Computed values

vacancy-ordered double perovskite Cl6K2Ti(111) surface, film 5.6 angstroms in thickness | r2SCAN+rVV10 | CBM depth below vacuum 4.60 eV
Ta3NbN4 (space group Imm2), (100) surface, 4.4 Å film | PET-MAD-S 1.6 (machine-learned potential) | γ_surf 3.37 J/m2
Mg3Cd3SSe5 (space group Cm), Ga substituting for Cd (site 2 of 3), 1 in 9 | MS1 | calculated widest band gap in the vicinity of the Fermi level 1.848 eV | calculated electronic gap between occupied and empty levels 0.000 eV
K2Li2PbO4 (space group C2/m) | hybrid DFT (HSE06) | Li–neighbour distance averaged over the 4 closest atoms 1.951 Å
CrO3Sc(001) surface (space group Pnma), film 5.0 angstroms in thickness | hybrid DFT (HSE06) (remark: not the ground state) | calculated band gap 3.29 eV
Mn5Si3-type Si3Y5 | DFT (PBEsol) | lattice parameter a 8.374 Å | lattice constant c 6.288 Å [experiment: a = 8.403, c = 6.303 Å]
Mo6V(10-11) surface (space group R-3m), film 11.2 angstroms in thickness | DFT (LDA) | work function 4.35 eV
AgCa3Pd2 (space group P4/mmm), neutral palladium vacancy, supercell size: 24 atoms | DFT (r2SCAN) | DOS within ~0.4 eV of EF 0.416 states/eV per atom